Sc$_{3}$FeSn$_{3}$ (space group C2/m, No. 12)
functional: DFT (r2SCAN)
mean atomic volume: 22.0 Å^3/atom

Nb4FeSi3 (space group I4/mcm)
functional: DFT (r2SCAN)
mean atomic volume: 15.1 Å^3/atom

K$_{3}$LaNp$_{2}$Te$_{6}$ (space group C2/m, No. 12)
functional: r2SCAN+rVV10
mean atomic volume: 37.3 Å^3/atom

BaAgGa2Si (space group Imm2)
functional: DFT (r2SCAN)
mean atomic volume: 22.0 Å^3/atom

Na$_{2}$CaNpBr$_{8}$ (space group P2/m, No. 10)
functional: r2SCAN+U
mean atomic volume: 33.5 Å^3/atom

CdIr$_{2}$S$_{4}$ (space group Fd-3m, No. 227)
functional: DFT (r2SCAN)
mean atomic volume: 19.1 Å^3/atom

Ag3Al4 (space group R3m)
functional: DFT (r2SCAN)
mean atomic volume: 16.4 Å^3/atom

K$_{3}$CrPu$_{2}$Se$_{6}$ (space group C2/m, No. 12)
functional: r2SCAN+rVV10
mean atomic volume: 27.8 Å^3/atom

C4H5CoN9 (space group P21/c)
functional: r2SCAN+rVV10
mean atomic volume: 10.3 Å^3/atom
measured: volume 10.83 Å³/atom (293 K, diffraction)

Nb12Pt3In (space group Pmmm)
functional: DFT (r2SCAN)
mean atomic volume: 17.6 Å^3/atom

LiAgPa$_{2}$O$_{6}$ (space group R3, No. 146)
functional: DFT (r2SCAN)
mean atomic volume: 14.0 Å^3/atom

MgMn3Fe3P4 (space group P-6m2)
functional: DFT (r2SCAN)
mean atomic volume: 12.2 Å^3/atom

Rb$_{2}$MnTiS$_{4}$ (space group Fddd, No. 70)
functional: r2SCAN+rVV10
mean atomic volume: 28.3 Å^3/atom

BaIr$_{2}$Al$_{5}$ (space group Immm, No. 71)
functional: DFT (r2SCAN)
mean atomic volume: 20.9 Å^3/atom

K$_{2}$TbDyTe$_{4}$ (space group P2/m, No. 10)
functional: r2SCAN+rVV10
mean atomic volume: 34.9 Å^3/atom

ScMgZn$_{10}$ (space group Pmmm, No. 47)
functional: DFT (r2SCAN)
mean atomic volume: 15.7 Å^3/atom

LaYAgGa (space group F-43m, No. 216)
functional: DFT (r2SCAN)
mean atomic volume: 25.6 Å^3/atom

Ba$_{4}$GaBi$_{8}$ (space group Pmm2, No. 25)
functional: r2SCAN+rVV10
mean atomic volume: 35.6 Å^3/atom

Y4RhIr2 (space group R-3m)
functional: DFT (r2SCAN)
mean atomic volume: 22.4 Å^3/atom

Co$_{5}$Ge$_{3}$ (space group Cmmm, No. 65)
functional: DFT (r2SCAN)
mean atomic volume: 11.5 Å^3/atom

filled beta-cristobalite-type CsTaN2 (space group Fd-3m)
functional: DFT (r2SCAN)
mean atomic volume: 21.9 Å^3/atom

Zr$_{6}$Co$_{2}$N (space group P2$_{1}$/c, No. 14)
functional: DFT (r2SCAN)
mean atomic volume: 18.1 Å^3/atom

Rb$_{2}$BeI$_{4}$ (space group P2$_{1}$/m, No. 11)
functional: r2SCAN+rVV10
mean atomic volume: 39.9 Å^3/atom

Br$_{2}$Cl (space group Cmcm, No. 63)
functional: r2SCAN+rVV10
mean atomic volume: 30.5 Å^3/atom

Sr2Au17 (space group R-3m)
functional: DFT (r2SCAN)
mean atomic volume: 19.9 Å^3/atom

Zr3MoAl8 (space group R3m)
functional: DFT (r2SCAN)
mean atomic volume: 16.8 Å^3/atom

Cs$_{2}$HgSiTe$_{4}$ (space group I-42m, No. 121)
functional: r2SCAN+rVV10
mean atomic volume: 37.5 Å^3/atom

V$_{2}$MnFeIr$_{2}$Al$_{2}$ (space group P-4m2, No. 115)
functional: DFT (r2SCAN)
mean atomic volume: 12.8 Å^3/atom

C$_{15}$H$_{7}$FO$_{2}$ (space group P-1, No. 2)
functional: r2SCAN+rVV10
mean atomic volume: 9.9 Å^3/atom

Hf$_{8}$FeZn$_{2}$ (space group C2/m, No. 12)
functional: DFT (r2SCAN)
mean atomic volume: 19.6 Å^3/atom

CrNb2Se2S4 (space group Pm)
functional: r2SCAN+rVV10
mean atomic volume: 20.0 Å^3/atom

AgZr$_{2}$S$_{4}$ (space group Fd-3m, No. 227)
functional: DFT (r2SCAN)
mean atomic volume: 22.0 Å^3/atom